Computed values

G₀W₀@HSE06 predicts that FeCr2O4 in I41/amd has a spin-conserving E$_g$^dir (G0W0/HSE06) of 3.15 eV, a spin splitting of the conduction band edge (HSE06+G0W0) of 0.05 eV, a HSE06+G0W0 band gap of 3.09 eV and a splitting between majority- and minority-spin valence band edges in HSE06-based G0W0 of 1.92 eV. Measurements on FeCr2O4 (Fddd) find a band gap of 2.5 eV (single crystal, 10 K, optical conductivity onset from reflectivity).

G₀W₀@HSE06 predicts that Ruddlesden–Popper Sr3V2O7 in I4/mmm has a spin-conserving E$_g$^dir (G0W0/HSE06) of 2.43 eV, a spin splitting of the conduction band edge (HSE06+G0W0) of 0.00 eV, a HSE06+G0W0 band gap of 2.27 eV and a splitting between majority- and minority-spin valence band edges in HSE06-based G0W0 of 0.00 eV.

G₀W₀@HSE06 gives GeVO4 in I41md a spin-conserving E$_g$^dir (G0W0/HSE06) of 3.18 eV, a spin splitting of the conduction band edge (HSE06+G0W0) of 0.00 eV, a HSE06+G0W0 band gap of 3.14 eV and a splitting between majority- and minority-spin valence band edges in HSE06-based G0W0 of 0.00 eV.